First-principles data

With SevenNet-0 (machine-learned potential), we obtain for NiSi [Pmmn] (remark: doubtful: it relaxed to a cell whose proportions differ from the given one's by over 8%) a volume of 11.7 Å³/atom. When NiSi (Pnma) is measured, the volume is 12.15 Å³/atom (diffraction). Calculations on bismuth cobaltate [R3c] (+2% biaxial strain parallel to (0001)) with DFT-PBEsol yield a volume of 11.1 Å³/atom. Calculations on Zn$_{5}$S$_{3}$Se$_{2}$ [Cm] (uniaxial [001] strain of +1%) with DFT (LDA) yield a mean electron effective mass of 0.12 m_e. Calculations on wurtzite SiGe with AM05 (remark: doubtful: it includes the strain energy of another functional's geometry) yield an energy relative to the Pmma structure of 16.22 meV/atom. With DFT-PBE, we obtain for Zr3N [P6322] a formation energy of -0.95 eV/atom. Calculations on ScB$_{2}$N$_{3}$ [Cm] ((001) biaxial strain, ε$_{∥}$ = +1.5%, ε$_{⊥}$ = 0) with DFT-PBE yield an energy relative to the unstrained cell of 5.025 meV/atom and a mean in-plane stress, positive in tension of 6.289 GPa. Calculations on Ga$_{3}$AlSbAs$_{3}$ [Cm] with AM05 yield a volume of 24.7 Å³/atom. With DFT-r2SCAN, we obtain for Sr$_{2}$GaMnO$_{5}$F [Pmmm] (applied [100]–[001] shear of +4.5%) (remark: not the ground state) a net magnetic moment of 0.30 μB/atom. With PET-MAD-S 1.6 (machine-learned potential), we obtain for Ag$_{2}$V$_{3}$S$_{6}$Te [P-62m] a formation energy of -0.86 eV/atom. Calculations on KLaSi$_{4}$ [Pmmm] with RPBE+D3 yield a density of states within about 0.2 eV of the Fermi level of 0.464 states/eV per atom. Calculations on WMoZn$_{12}$ [R-3m] (-4.5% biaxial strain parallel to (0001)) with DFT-PBE yield a lattice constant a of 5.195 Å, a lattice constant c of 27.30 Å, a density of 8.308 g/cm³, a mean distance to the nearest neighbour of 2.596 Å, a shortest distance from Mo to its first shell of neighbours of 2.598 Å and a longest distance from Mo to its first shell of neighbours of 2.724 Å. With DFT-PBE, we obtain for InGaP$_{2}$ [R-3m] (remark: doubtful) a mean Fermi velocity of 6.680 10⁵ m/s.